When CdNa2F2Cl2 (P4/mmm) is calculated with DFT (LDA), the mean electron mass is 0.44 electron masses.

We ran DFT-PBE on W4Ag (I4/mmm) and found that its energy of formation is 0.46 eV per atom.

When ZrHf2O6 (Immm) is calculated with DFT-PBEsol (remark: doubtful), the mean electron mass is 0.89 electron masses.

We ran PET-OMat-S (machine-learned potential) on n = 2 Ruddlesden–Popper Ti2Sr3O7 (uniaxial strain ε = -2.4% along [110]) and found that its energy relative to the unstrained cell is 5.364 meV/atom and its uniaxial stress, positive in tension is -5.451 GPa.

We ran CHGNet 0.3.0 (machine-learned potential) on CdPd (P-6m2) and found that its elastic constant C44 is 15.76 GPa, its Poisson's ratio (Hill average) is 0.432, its longitudinal speed of sound in a polycrystal is 3.531 km/s, its transverse speed of sound in a polycrystal is 1.225 km/s and its elastic Debye temperature is 158.4 K.

When ordered NaTa0.5Nb0.5O3 (P4/mmm) is calculated with SevenNet-l3i5 (machine-learned potential), the elastic constant C44 is 66.80 GPa, the Poisson's ratio (Hill average) is 0.275, the longitudinal speed of sound in a polycrystal is 7.671 km/s, the transverse speed of sound in a polycrystal is 4.271 km/s and the elastic Debye temperature is 605.9 K.

We ran optB88-vdW on SnMn3O (P-4m2) and found that its energy of formation is -0.38 eV per atom.

We ran EAM (force field) on B2 CoFe (Pm-3m) and found that its energy relative to the CuPt type structure is -30.49 meV/atom.

When La4Se3 (R-3m) is calculated with PET-OMat-S (machine-learned potential), the bulk modulus is 49 GPa.

When a sheet of WTe2 (on the lattice of SnTe2) is calculated with HSEsol (remark: doubtful: this k-mesh is coarse for a metal), the work function is 5.18 eV.

We ran DFT-PBEsol on Y3AlO6 (R3) (remark: doubtful: it includes the strain energy of another functional's geometry) and found that its energy of formation is -3.41 eV per atom.

When FeSrBaH6 (F-43m) is calculated with GW (G0W0 from PBE), the theoretical band gap is 2.10 eV.

When CuSbBiS (P4/nmm) (at 3 GPa) is calculated with DFT-r2SCAN, the lattice constant a is 4.499 Å, the lattice constant c is 8.690 Å, the density is 8.050 g/cm³, the mean distance to the nearest neighbour is 2.673 Å and the mean distance from the Cu site to its 4 nearest neighbours is 2.683 Å.

When FeSi (P2_13) (constrained to the RuSi lattice) is calculated with DFT-PBEsol, the density of states within about 0.2 eV of the Fermi level is 0.889 states/eV per atom, the spin polarisation near the Fermi level is -73.15 % and the largest spin moment on one atom is 1.145 μB.

We ran r2SCAN+rVV10 on NiPt7Ge2Si6 (Pm) and found that its density of states within about 0.4 eV of the Fermi level is 0.245 states/eV per atom.

We ran DFT-PBE on TiSiO4 (P2) and found that its volume is 16.7 Å³ per atom.

When InGaAlP3 (P3m1) is calculated with DFT-PBE, the lowest optical phonon at the zone centre (negative if imaginary) is 58.69 cm⁻¹.

We ran PBE0 on rock-salt SrS and found that its theoretical smallest direct gap is 5.239 eV. In the lab, it shows a smallest direct gap of 4.83 eV (NaCl type, single crystal, 2 K, direct gap at X point).

We ran DFT-PBE on SrHCl (P4/nmm) and found that its theoretical smallest direct gap is 4.043 eV.

We ran DFT-PBE on PtCo2Fe3 (Imma) and found that its density of states within about 0.4 eV of the Fermi level is 0.910 states/eV per atom, its spin polarisation near the Fermi level is -62.42 % and its largest spin moment on one atom is 2.814 μB.

When Cs2Te (P63/mmc) is calculated with HSE06@PBE, the theoretical band gap is 2.65 eV. Experiment gives Cs2Te (Pnma) a band gap of 3.3 eV.

When RuO4 (C2/c) (uniaxial strain ε = -1.6% along [001]) is calculated with PET-OMAD-S+D3(BJ) (machine-learned potential), the volume is 14.8 Å³ per atom.

When cubic perovskite HgCsF3 (ε_biax = +2% in the (001) plane, all other strains zero) is calculated with PBE+D3(BJ), the theoretical smallest direct gap is 2.692 eV.

We ran PBE+D3(BJ) on I-AuBr (+1% (110) biaxial strain) and found that its mean electronic relative permittivity is 5.624.

When Ga2Cd3SiO8 (Cm) is calculated with DFT-r2SCAN, the theoretical band gap is 1.26 eV.

When t-Te (uniaxial strain ε = +2% along [11-20]) is calculated with PBE+D3(BJ), the lattice constant a is 4.315 Å, the lattice constant c is 5.941 Å, the density is 6.555 g/cm³, the mean distance to the nearest neighbour is 2.911 Å, the shortest distance from Te to its first shell of neighbours is 2.911 Å and the longest distance from Te to its first shell of neighbours is 2.917 Å. In experiments on unstrained Te (metallic, P3121), the density is 6.25 g/cm³ (293 K). In experiments on unstrained Te (trigonal chain structure, P3121), a = 4.451, c = 5.926 Å (x-ray diffraction).

We ran DFT-PBE on MnB12C2 (Imma) and found that its volume is 7.3 Å³ per atom.

We ran DFT-r2SCAN on TaScO4 (Pnc2) (uniaxial strain ε = +1.6% along [001]) and found that its theoretical band gap is 4.15 eV.

We ran DFT-PBE on GaBAsSb (P3m1) and found that its energy of formation is 0.21 eV per atom.

When HgTe (P3_221) is calculated with HSEsol, the theoretical band gap is 0.67 eV. As measured, HgTe (phase not stated) has a band gap of 0.0 eV (zero-gap material).

We ran HSE06+D3(BJ) on NaAlGe (F-43m) and found that its theoretical band gap is 0.79 eV.

We ran DFT-r2SCAN on AlLuLa2O6 (C2/m) and found that its volume is 12.8 Å³ per atom.